DFT results

When chalcopyrite AlAgS2 (space group #122) (+2.4% (001) biaxial strain) is calculated with HSE06, the volume is 21.6 Å³ per atom. In experiments on unstrained AlAgS2 (I-42d), the volume is 20.80 Å³/atom (diffraction).
We ran r²SCAN+D3(BJ)-ATM+SOC on CuAu2FrSe2 (space group #12) and found that its volume is 30.9 Å³ per atom.
When Li2KAs (space group #166) is calculated with vdW-DF2, the volume is 24.8 Å³ per atom.
When SnCo2LaSi (space group #107) is calculated with r²SCAN+rVV10, the volume is 18.0 Å³ per atom.
When Li3Cl2At (space group #44) is calculated with HSE06, the volume is 25.0 Å³ per atom.
We ran PBEsol on cubic inverse perovskite Sr3SiO and found that its volume is 24.8 Å³ per atom. When Sr3SiO (Pnma) is measured, the volume is 25.54 Å³/atom (diffraction).
We ran PBEsol on CuGaW2O6 (space group R3) (+1.6% biaxial strain in the (0001) plane) and found that its volume is 10.6 Å³ per atom.
We ran PBEsol on LiScC (space group F-43m) (-2% uniaxial strain along [111]) and found that its volume is 12.1 Å³ per atom.